Simulation summary

PBEsol+D3 gives a (112̄0)-oriented CuPt-ordered Ga₂PAs surface (8.0 Å film) an ionisation energy of 5.15 eV.

LDA predicts that tantalum on the titanium site in orthorhombic TiRuO₄ [No. 65] (1 in 4) has an electronic DOS in a window of about ±0.4 eV centered on the Fermi energy of 0.585 states/eV per atom, a spin polarisation near the Fermi level of -14.52 %, a total spin magnetic moment of the cell of 3.205 Bohr magnetons and a maximum local spin moment of 0.650 Bohr magnetons.

MACE-MPA-0 (machine-learned potential) predicts that orthorhombic KNa₂AuO₂ [No. 58] has an atomic volume of 18.9 Å3/atom. Experimentally, it has a volume of 18.71 Å³/atom (diffraction).

PBEsol predicts that silicon on the aluminum site (4-fold site) in tetragonal LaAuAl₃ [No. 107] (1 in 15) has a substitutional energy of 0.12 eV.

PET-OMat-S (machine-learned potential) predicts that orthorhombic SnSi [No. 44] has an atomic volume of 27.8 Å3/atom.

PBEsol gives cubic lanthanum dihydride an electronic DOS in a window of about ±0.2 eV centered on the Fermi energy of 0.318 states/eV per atom and an average vF of 5.073 10⁵ m/s.

r2SCAN predicts that HfO2 [P42/nmc] has an atomic volume of 11.1 Å3/atom. Experimentally, HfO2 (P21/c) has a volume of 11.53 Å³/atom (diffraction).

r2SCAN+rVV10 predicts that monoclinic CdBiS₂Br [No. 12] (remark: doubtful: it includes the strain energy of another functional's geometry) has an E_form of -0.82 eV/atom.

PET-OMat-S (machine-learned potential) gives orthorhombic Ta₂VC₃ [No. 71] a compression modulus of 295 GPa.

PBEsol predicts that a (112̄0)-oriented rhombohedral Si₂CGe surface [No. 160] (6.7 Å film) has a surface formation energy of 0.74 J m-2.

r2SCAN predicts that a (110)-oriented orthorhombic PdNiGeSi surface [No. 25] (7.1 Å film) (remark: doubtful: it includes the strain energy of another functional's geometry) has a surface formation energy of 0.80 J m-2.

PBE predicts that ZrW3O8 [P1] has a W–neighbour distance averaged over the 7 closest atoms of 2.088 Å.

PBEsol predicts that strontium on the yttrium site in orthorhombic YAlO₃ (yttrium monoaluminate) [No. 74] (1 in 8) has a lattice parameter along the a axis of 5.200 Å, a unit-cell edge length b of 7.433 Å, a lattice constant c of 5.267 Å, an avg. dopant–NN distance (5 neighbors) of 2.465 Å and a volume change per atom of 0.802 %.

r2SCAN+D4 gives a 2D sheet of monoclinic Bi₃SbTe₆ [No. 8] (2 layers) a me* of 0.10 m_e.

PBE gives the (10-10) surface of RhCo [R-3m] (4.6 Å film) a workfunction of 4.74 eV.

PBE+D3(BJ) gives trigonal Ga₄TeSe₃ [No. 156] a Hill-averaged shear modulus GH of 18.42 GPa, a VRH-averaged elastic modulus E of 45.98 GPa, a C11 of 86.08 GPa and a C12 of 22.63 GPa.

PBE gives orthorhombic Hf₄CN [No. 65] an electronic DOS in a window of about ±0.2 eV centered on the Fermi energy of 0.464 states/eV per atom, a Hill-averaged shear modulus GH of 101.8 GPa, a VRH-averaged elastic modulus E of 258.1 GPa, a Hill-averaged Poisson ratio of 0.268, a polycrystalline longitudinal elastic wave velocity vl of 5.005 km/s and a polycrystalline shear wave velocity of 2.820 km/s.

PBE predicts that a (111) film of Pt (about 9 Å thick, with Rh for the outermost Pt) has a magnetic moment per atom of 0.51 μB/atom.

HSE06 predicts that a neutral chlorine vacancy in trigonal Rb₂ZnNiCl₆ [No. 147] (30-atom cell) has a calculated E_gap (HOMO-LUMO) of 0.478 eV, a total spin magnetic moment of the cell of 5 Bohr magnetons and a maximum local spin moment of 1.613 Bohr magnetons.

TPSS gives the (110) surface of zinc-blende AlP [F-43m] (9.6 Å film) an ionisation energy of 5.77 eV.

LDA predicts that orthorhombic Mg₂InB₆ [No. 65] has a calculated band gap Eg of 0.00 eV.

r2SCAN predicts that a (0001) slab of Mg₃Sn (about 10 Å thick) has an electronic DOS in a window of about ±0.2 eV centered on the Fermi energy of 0.366 states/eV per atom.

PBE predicts that B2 CuZn has an electronic DOS in a window of about ±0.4 eV centered on the Fermi energy of 0.254 states/eV per atom.

LDA predicts that the (010) surface of TiMoSi2 [P-6m2] (8.8 Å film) has a calculated band gap Eg of 0.00 eV.